{"formula": "Li2W2O7", "sg": "P-1", "xc": "r2SCAN", "volume [Å³/atom]": 12.4, "expt.": "volume 12.26 Å³/atom (diffraction)"}
{"formula": "In4SnBi4", "sg": "I4/m", "xc": "r²SCAN+rVV10", "energy of formation [eV/atom]": 0.10}